Calculations on Y6InAlN8 (space group P-42m) with DFT-LDA yield an electron effective mass m* of 0.28 m_0.
Calculations on P4Si2Sr3 (space group C2/c) with SevenNet-l3i5 (machine-learned potential) yield a ΔEf of -0.9 eV atom⁻¹.
With DFT (PBEsol), we obtain for Al2GaAs3 (space group I-4m2) a D_calc of 4.220 g cm⁻³, a nearest-neighbor distance averaged over all atoms of 2.457 angstrom, an a of 4.015 angstrom, a unit cell dimension c of 17.02 angstrom and a mean distance d_avg of the 4 nearest atoms from the Al site of 2.458 angstrom.
With r2SCAN meta-GGA, we obtain for Al4AsPSb2 (space group P3m1) a lowest zone-centre optic mode frequency (negative when imaginary) of 45.60 cm⁻¹.
With DFT-LDA, we obtain for AgFeLiTe2 (space group C2/m) (at 6 GPa) (remark: not the ground state) a theoretical bandgap energy of 0.0 eV.
With DFT (PBE), we obtain for Nb3Fe2CoB (space group Fd-3m) a magnetization M of 0.6 μB per atom.
With PET-MAD-S 1.6 (machine-learned potential), we obtain for CsF6Mg2Rb (space group P4/mmm) a lowest zone-centre optic mode frequency (negative when imaginary) of 95.18 cm⁻¹.
Calculations on PtReS4 (space group P2/m) with DFT-LDA (remark: without LO-TO splitting) yield a highest Γ-point phonon frequency of 389 cm⁻¹.
Calculations on In (space group Im-3m) (started as bcc) with r2SCAN meta-GGA yield a V/N of 26 Å^3/atom. Experiment gives In (I4/mmm) a volume of 26.02 Å³/atom (diffraction).
Calculations on a nanosheet of AsFe2I (+1% uniaxial strain in its plane, at right angles to a shortest lattice vector) with DFT (PBE) yield a nearest-neighbor distance averaged over all atoms of 2.513 angstrom, a thickness d from the bottommost to the topmost atom of 3.667 angstrom, a minimum distance from I to its nearest neighbors of 2.756 angstrom, a largest I–ligand distance in the first coordination shell of 2.756 angstrom and an in-plane strain perpendicular to the loading direction of -0.501 %.
Calculations on O10Ta3V (space group Pm) (at 6 GPa) with DFT-LDA yield a largest Ta–ligand distance in the first coordination shell of 2.226 angstrom and a relative change in volume ΔV/V0 of -5.472 %.
Calculations on ordered Sn0.5Si0.5Se2 (space group F-43m) with MACE-MPA-0 (machine-learned potential) yield a ΔEf of 0.1 eV atom⁻¹.
Calculations on Al2AsIn6N7 (space group Cm) (+2.25% shear strain between [001] and [010]) with DFT (PBE) yield a theoretical bandgap energy of 0.0 eV.
Calculations on Hg2P2Pb (space group P-4m2) with DFT (PBE) yield an a of 3.915 angstrom, a unit cell dimension c of 7.860 angstrom, a D_calc of 9.238 g cm⁻³, a nearest-neighbor distance averaged over all atoms of 2.843 angstrom, a minimum distance from Hg to its nearest neighbors of 2.797 angstrom and a largest Hg–ligand distance in the first coordination shell of 2.839 angstrom.
Calculations on Ge3NiPd5 (space group Amm2) (+3.6% uniaxial strain along [010]) with DFT (PBE) yield an electronic density of states near the Fermi level (within about 0.2 eV) of 0.242 states/eV per atom.
Calculations on O5SiW (space group I4mm) (at 8 GPa) with DFT (PBE) (remark: doubtful) yield an electron effective mass m* of 1.06 m_0.